First-principles data

compound; symmetry; system; measured; method; remark; highest-frequency Γ mode without LO–TO splitting [cm⁻¹]
orthorhombic Lu3ScSe3O4; Amm2; same cell size and shape as Lu3ScS3O4; -; GGA-PBEsol; without LO-TO splitting; 574
Ga2Al3Sb5; I-4m2; -; -; GGA-PBEsol; without LO-TO splitting; 333
Cd2MnS3; P63mc; +3% biaxial strain in the (11-20) plane, other dimensions held; -; HSE; "not the ground state; without LO-TO splitting"; 303
monoclinic In-Al-Bi compound In2AlBi3; Cm; -; -; r²SCAN; without LO-TO splitting; 195
Au2ZnSnTe4; I-42m; -; -; GGA-PBEsol; without LO-TO splitting; 180
HfTi2GaB; P4/mmm; -; -; AM05; without LO-TO splitting; 713
tetragonal cadmium mercury selenide Cd3Hg2Se5; I-4m2; +2% strain along the [100] axis, no transverse cell relaxation; -; r²SCAN; without LO-TO splitting; 184
Ruddlesden-Popper Sr2TiO4; I4/mmm; +1.5% biaxial strain in the (110) plane, other dimensions held; unstrained Sr2TiO4 (I4/mmm): highest zone-centre phonon 578 cm⁻¹ (powder, Raman); rigid-ion Morse (force field); without LO-TO splitting; 676
trigonal hafnium zirconium selenide HfZr4Se10; P-3m1; -; -; rVV10; without LO-TO splitting; 248
orthorhombic BeZn4SeTe4; Imm2; -; -; MACE-MPA-0 (machine-learned potential); without LO-TO splitting; 455
cubic Ti-Rh-In compound TiRh2In; Fm-3m; same cell size and shape as MgRh2In; -; DFT-LDA; without LO-TO splitting; 206
tetragonal Sr2ZrO3F2; P4/nmm; -; -; GGA-PBEsol; without LO-TO splitting; 745